DFT results

Task: estimate the vdW-DF2 result for Ni3Si [Pm-3m].
Answer: cell volume per atom 11.6 Å³ per atom

Task: estimate the r²SCAN, corrected for spin-orbit coupling result for TlAsS2 [P21/c].
Answer: ΔHf -0.30 eV per atom

In the lab, CaTe (Fm-3m) shows a formation enthalpy of -1.41 eV/atom.
Q: What does PBE0 give for rock-salt CaTe [Fm-3m]?
A: The ΔHf is -1.87 eV per atom.

As measured, BaSnO3 (Pm-3m) has a bulk modulus of 145.8 GPa (polycrystal, 95% dense, ultrasonic pulse-echo).
Q: What does r²SCAN+D4 give for cubic BaSnO3 [Pm-3m]?
A: The K0 is 161 GPa.

Experiment gives AlO(OH) (Pmn21) a shear modulus of 145.2 GPa (single crystal, Brillouin scattering).
Q: What does r²SCAN+D4 give for δ-aluminum oxyhydroxide [Pmn2₁]?
A: The orientation-averaged shear modulus G is 152 GPa, the isotropic Young's modulus is 355 GPa, the ν (polycrystalline) is 0.169, the single-crystal elastic constant C11 is 442 GPa, the single-crystal elastic constant C12 is 74.6 GPa and the single-crystal elastic constant C13 is 103 GPa.

Q: What does B3LYP give for inverse spinel iron orthotitanate [Imma]?
A: The unit-cell edge length a is 5.924 Å, the cell length b is 6.001 Å and the unit-cell edge length c is 8.933 Å.

Measurements on Pb5S2I6 (C2/m) find an optical gap of 2.0 eV (single crystal, 298 K, approximate value, reflectance).
Task: estimate the PBE0 result for monoclinic Pb₅S₂I₆ [C2/m] (structure from r2SCAN with the rVV10 vdW correction).
Answer: calculated Eg 3.10 eV

When MnPd (Pm-3m) is measured, the volume is 15.63 Å³/atom (diffraction).
Task: estimate the PBEsol result for cubic MnPd [Pm-3m].
Answer: cell volume per atom 13.8 Å³ per atom

When HgCr2S4 (Fd-3m) is measured, a = 10.256 Å (normal cubic spinel, 300 K, powder XRD).
Q: What does revPBE+D3 give for cubic mercury chromium sulfide [Fd-3m] (remark: D3 may have made this false)?
A: The unit-cell edge length a is 10.193 Å.

In the lab, Cs2Hg6S7 (P42nm) shows a = 14.063, c = 4.189 Å (215 K, diffraction).
Task: estimate the PBEsol result for Cs2Hg6S7 [P42nm].
Answer: unit-cell edge length a 13.956 Å and unit-cell edge length c 4.155 Å

In experiments on PbSe (Fm-3m), the volume is 28.67 Å³/atom (298 K, diffraction).
Task: estimate the MS2 result for rock-salt PbSe [Fm-3m].
Answer: cell volume per atom 28.6 Å³ per atom

In experiments on Co2TiSn (Fm-3m), the ordered moment is 1.03 μB (for Co, Moment per Co).
Task: estimate the vdW-DF-cx result for Heusler Co2TiSn [Fm-3m].
Answer: spin moment per Co atom 1.04 Bohr magnetons and spin moment per Ti atom 0.02 Bohr magnetons

Measurements on KMgF3 (Pm-3m) find a bulk modulus of 75.6 GPa (perovskite, single crystal, 298 K, adiabatic, ultrasonic pulse).
Q: What does LDA give for perovskite potassium magnesium fluoride [Pm-3m]?
A: The K0 is 86 GPa.

Task: estimate the PBE result for tetragonal thallium indium ditelluride.
Answer: ΔHf -0.37 eV per atom

Q: What does OFR2 give for C15 Laves phase CeIr₂?
A: The spin moment per Ce atom is 0.00 Bohr magnetons.

Q: What does r²SCAN give for orthorhombic aluminum tungstate?
A: The cohesion energy is 6.41 eV per atom.

Measurements on NiO (Fm-3m) find a refractive index of 2.27 (bunsenite, rock-salt, at 671 nm) and a size of the birefringence of 0.003 (at 590 nm, thin layer, single antiferromagnetic domain below Néel temperature, optic axis [111], approximate).
Task: estimate the r²SCAN+U with independent particles and G0W0's gap, at long wavelengths result for cubic nickel oxide (based on the r²SCAN + U crystal structure).
Answer: index of refraction 2.29 and birefringence magnitude 0.00181

Measurements on Ca2N (R-3m) find a bulk modulus of 45 GPa (synchrotron powder XRD in a diamond-anvil cell at room temperature).
Q: What does MS2 give for Ca2N [R-3m]?
A: The K0 is 36 GPa.

Task: estimate the HSE06+D3 result for orthorhombic iron disilicide [Cmce].
Answer: spin moment per Fe atom 0.00 Bohr magnetons

When CsBi4Te6 (C2/m) is measured, the band gap is 0.08 eV (approximate).
Q: What does r²SCANh give for monoclinic cesium bismuth telluride [C2/m] (structure from r2SCAN with the rVV10 vdW correction)?
A: The calculated minimum direct band gap is 0.89 eV.

Q: What does SCAN give for marokite (CaMn₂O₄) (remark: in its own antiferromagnetic order)?
A: The net magnetization is 0.00 Bohr magnetons per atom.

As measured, Bi4GeTe7 (P-3m1) has a = 4.352 Å (hexagonal).
Task: estimate the PBEsol result for trigonal Bi₄GeTe₇ [P-3m1].
Answer: unit-cell edge length a 4.343 Å and unit-cell edge length c 23.684 Å

Experimentally, PbTaSe2 (P-6m2) has a = 3.447, c = 9.353 Å (295 K, powder X-ray diffraction).
Q: What does r²SCAN give for PbTaSe2 [P-6m2]?
A: The unit-cell edge length a is 3.469 Å and the unit-cell edge length c is 9.409 Å.

Experimentally, KI (Fm-3m) has a highest zone-centre phonon of 101 cm⁻¹ (film, far-infrared transmission).
Q: What does vdW-DF-cx give for KI [Fm-3m] (remark: without LO-TO splitting)?
A: The highest phonon wavenumber at q = 0 (without LO–TO splitting) is 101 1/cm.

As measured, CuInTe2 (I-42d) has a volume of 29.33 Å³/atom (diffraction).
Task: estimate the revPBE result for chalcopyrite copper indium telluride.
Answer: cell volume per atom 32.2 Å³ per atom

Experiment gives Dy2S3 (Pnma) a volume of 21.40 Å³/atom (diffraction).
Q: What does r²SCAN+rVV10 give for Dy2S3 [Pnma]?
A: The cell volume per atom is 21.2 Å³ per atom.

Task: estimate the HSE06 result for α-beryllium hydride.
Answer: calculated Eg 6.62 eV

Q: What does r²SCAN give for vacancy-ordered double perovskite cesium tellurium iodide?
A: The cohesion energy is 2.19 eV per atom.

Experimentally, WSe2 (P63/mmc) has a band gap of 1.2 eV (2H).
Task: estimate the vdW-DF3-opt2 result for 2H-tungsten diselenide.
Answer: calculated Eg 0.91 eV

In experiments on InSb (F-43m), the refractive index is 3.96 (below the gap).
Task: estimate the HSE06 result for indium antimonide-I (remark: of the electrons alone, at long wavelengths).
Answer: index of refraction 3.81 and birefringence magnitude 0.000

As measured, RhSi (P21/c) has a = 4.588, b = 4.568, c = 5.535 Å (on the paper's own axes).
Task: estimate the r²SCAN+rVV10 result for RhSi [P21/c].
Answer: unit-cell edge length a 4.557 Å, cell length b 4.566 Å, unit-cell edge length c 5.557 Å and beta 115.28 °

Experimentally, SbF3 (Ama2) has a = 7.26, b = 7.46, c = 4.95 Å (single crystal, single-crystal diffraction, on the paper's own axes).
Task: estimate the r²SCAN0 result for orthorhombic antimony trifluoride [Ama2].
Answer: unit-cell edge length a 7.187 Å, cell length b 7.454 Å and unit-cell edge length c 4.908 Å